Simulation summary

PBEsol gives a (112̄0) slab of NiPdSrZn (R3m, #160) (film 6.4 angstroms in thickness) a N(E) within ~0.2 eV of EF of 0.663 states/eV per atom.
TM gives Cd replacing Mg in CuGaMg₄ (I422, #97) (substituted fraction x = 1/16) a N(E) within ~0.4 eV of EF of 0.376 states/eV per atom.
rev-vdW-DF2 gives Hg₂MgO₃ (P1, #1) an electron effective mass m* of 1.04 m_e.
PBEsol predicts that AuCa₆Zn₅ (Cmmm, #65) has a N(E) within ~0.4 eV of EF of 0.652 states/eV per atom, a G_VRH of 23.22 GPa, a Hill-averaged Young's modulus of 58.46 GPa, a Poisson's ratio (Voigt–Reuss–Hill average) of 0.259, a longitudinal sound speed in the polycrystalline material of 3.970 km/s and a vt (polycrystal) of 2.265 km/s.
HSE06 gives the (11-20) surface of Pt2CuIn4 (R-3m) (10.7 Å film) a work function Φ of 4.3 eV.
N12 predicts that eulytite (Bi₄O₁₂Si₃) (remark: doubtful: it includes the strain energy of another functional's geometry) has a ΔHf of -2.1 eV atom⁻¹.
r2SCAN predicts that Cu₂GeSSeTe (P1, #1) has a mean atomic volume of 22 Å³/atom.
HSE06 gives Au₂BaInSn (P4/nmm, #129) a N(E) within ~0.2 eV of EF of 0.428 states/eV per atom.
r²SCAN+SOC gives the (110) surface of AuAg8 (I4/mmm) (18.2 Å film) a work function Φ of 4.2 eV.
HSE06 predicts that the (100) surface of SrAu5Ga (I-4m2) (3.6 Å film) (remark: doubtful) has a N(E) within ~0.2 eV of EF of 0.252 states/eV per atom.
r²SCAN+D3(BJ)+SOC predicts that Ge replacing Ti in 1T-Te₂Ti (P3̄m1, #164) (substituted fraction x = 1/9) has a N(E) within ~0.4 eV of EF of 0.431 states/eV per atom.
PBEsol predicts that a (110) film of BaVS3 (about 11 Å thick, with Se for the outermost S) has a total magnetic moment per atom of 0.1 μ_B/atom.
HISS+SOC predicts that Ga2AlSb3 (P63mc) has a computed band-gap energy of 0.9 eV.
r2SCAN predicts that a neutral W vacancy (10-fold site) in W2B3 (Imm2) (25-atom cell) has an average outward breathing displacement of the defect's nearest neighbours of -0.055 Å and a max. displacement of host atoms of 0.088 Å.
r2SCAN predicts that a neutral Zn interstitial in CaRb₂Se₄Zn₂ (C2/m, #12) (36-atom cell, chemical potentials of the pure elements) has a formation enthalpy of 2.1 eV.
rMS-RPBEl gives a neutral Al-on-Cu antisite (next to 6 Al and 4 Cu) in ZrCu5Al7 (C2) (26-atom cell) a N(E) within ~0.4 eV of EF of 0.274 states/eV per atom.
r2SCAN gives Bi replacing Te (site 1 of 3) in ordered Hg₀.₂Zn₀.₈Te (I4̄m2, #119) (substituted fraction x = 1/25) a lattice parameter a of 4.382 Å, a lattice constant c of 31.15 Å, an average nearest-neighbor distance at the 4-coordinate dopant site of 2.655 Å and a volume change per atom of 0.232 %.
r2SCAN gives a neutral Sn vacancy (site 2 of 2) in O₂Sn (Pnma, #62) (48-atom supercell, O-rich conditions) a formation enthalpy of 6.9 eV.
r2SCAN gives a (100) slab of RhSi₂Y₂ (P4/mbm, #127) (film 9.7 angstroms in thickness) a surface energy σ of 1.6 J m⁻².
r2SCAN gives neutral Li at an interstitial site in Ba₂BiO₆Sc (R3̄, #148) (30-atom cell, chemical potentials of the pure elements) (remark: doubtful: it includes the strain energy of another functional's geometry) a formation enthalpy of 0.3 eV.
r2SCAN gives Mn₂O₆Pb (P3̄1m, #162) (remark: not the ground state) a mean atomic volume of 11 Å³/atom.
AM05 gives the (101) surface of Mn3Ni2 (P4/mmm) (10.8 Å film) a total magnetic moment per atom of 2.5 μ_B/atom.
PET-OMat-S (machine-learned potential) gives a (010) slab of In₂Mg₅Sr (Immm, #71) (film 4.3 angstroms in thickness) a surface energy σ of 0.6 J m⁻².
r²SCAN+rVV10 predicts that a free-standing 2D crystal of As₂O₃ (C2, #5) (layer count 1) has an EA of 1.8 eV.
HISS gives a (112̄0) slab of LaO₃Sc (P6̄m2, #187) (film 11.9 angstroms in thickness) a computed band-gap energy of 2.4 eV. In experiments on bulk LaO3Sc (Pnma), the band gap is 6.0 eV (onset of optical conductivity).
PBEsol gives CHfN₃Zr₃ (P4mm, #99) a ΔHf of -1.7 eV atom⁻¹.
r2SCAN predicts that a neutral Ni-on-Zr antisite defect in ordered Hf₀.₅Zr₀.₅Ni₂ (F4̄3m, #216) (24-atom host supercell) has an average outward breathing displacement of the defect's nearest neighbours of -0.055 Å and a max. displacement of host atoms of 0.349 Å.
r2SCAN gives In substituting for Sn (site 2 of 2) in Sn4GeSe10 (P-3m1) (1 in 12) (remark: doubtful: it includes the strain energy of another functional's geometry) a substitutional energy of 0.4 eV.
PBEsol predicts that ordered Ti₄Mo₀.₅W₀.₅Rh₃ (I4/mmm, #139) has a ΔHf of -0.6 eV atom⁻¹.
HSE06 gives the (110) surface of MgSc2Fe (P4/mmm) (11.0 Å film) a work function Φ of 3.5 eV.
HSE06 predicts that the (110) surface of Ni4Cu (I4/m) (3.9 Å film) (remark: doubtful: the cells may be in different spin or electronic states, so their differences needn't come from the stated change) has a N(E) within ~0.2 eV of EF of 0.237 states/eV per atom, a spin polarization near EF of -12.93 % and a maximum site-projected spin moment of 1.025 μ_B.
r²SCAN+rVV10 predicts that a neutral Y vacancy (site 1 of 2) in NaO₂Y (C2/c, #15) (32-atom host supercell) has a net spin magnetic moment per cell of 3 μ_B and a maximum site-projected spin moment of 0.525 μ_B.